tetragonal ordered Mg$_{0.75}$Cd$_{0.25}$Te (I$\bar{4}$2m, No. 121) by DD-r2SCANH with spin-orbit coupling -> calculated electronic band gap 3.2 eV [measured: Mg0.75Cd0.25Te (alloy, F-43m): band gap 2.8 eV (film)]
orthorhombic TaAgS$_3$ (Cmcm, No. 63) by DFT-r2SCAN -> magnetic moment per atom 0.0 μB/atom
rhombohedral InS (R3m, No. 160), ion: In, by: interstitial, charge: 1, directions: 1 by a learned potential (on structures that it relaxed and DFT didn't) -> migration barrier for interstitial In⁺ along the easiest path, by a learned potential 0.41 eV
rhombohedral ordered SnSe$_{0.75}$S$_{1.25}$ (R3m, No. 160) by r2SCAN+rVV10 -> G 29 GPa, Young's modulus 71 GPa
trigonal Ni$_8$Ge$_8$Te$_7$SeO$_{48}$ (P312, No. 149) by r2SCAN+U -> ρ$_{calc}$ 6.13 g/cc, formation energy with respect to competing phases 29 meV/atom
orthorhombic VSr$_2$O$_4$I (Pbcm, No. 57) by DFT-r2SCAN -> E$_{form}$ -2.9 eV atom⁻¹
rhombohedral MgLuBa$_2$H$_3$O$_3$ (R3m, No. 160) by HSEsol -> calculated electronic band gap 4.0 eV
orthorhombic GaVGe (Fdd2, No. 43) by DFT-r2SCAN -> calculated electronic band gap 0.0 eV
tetragonal WTa$_3$NS (P4mm, No. 99) by r2SCAN+rVV10 -> ρ$_{calc}$ 14.32 g/cc, formation energy with respect to competing phases 234 meV/atom, cohesion energy 7.56 eV atom⁻¹, DOS(E$_F$) 0.33 per eV per atom
monoclinic V$_2$Cu$_2$O$_7$(001) slab (C2, No. 5) by r2SCAN+U+rVV10 -> VBM depth below vacuum 7.2 eV
rhombohedral ordered TiTa$_{0.5}$Nb$_{0.5}$C$_2$ (R$\bar{3}$m, No. 166) by DFT-r2SCAN -> E$_{form}$ -0.9 eV atom⁻¹
Sc2Zr2Tl4C3 (P-3m1) by DFT-r2SCAN -> ρ$_{calc}$ 8.70 g/cc, cohesion energy 5.17 eV atom⁻¹, DOS(E$_F$) 0.345 per eV per atom
Ba2YMoO6 (C2/m) by r2SCAN+U -> ρ$_{calc}$ 6.20 g/cc, formation energy with respect to competing phases -26 meV/atom
Hg32Be7TcSe40 (P-4) by r2SCAN+rVV10 -> E$_{form}$ -0.3 eV atom⁻¹
tetragonal BiSn$_2$Sr(101) slab (P4/mmm, No. 123) by r2SCAN+rVV10 -> E$_{surf}$ 0.6 J m-2
tetragonal Zn$_4$Pd$_4$NiCa (P4/m, No. 83) by DFT-r2SCAN -> volume 15 Å^3/atom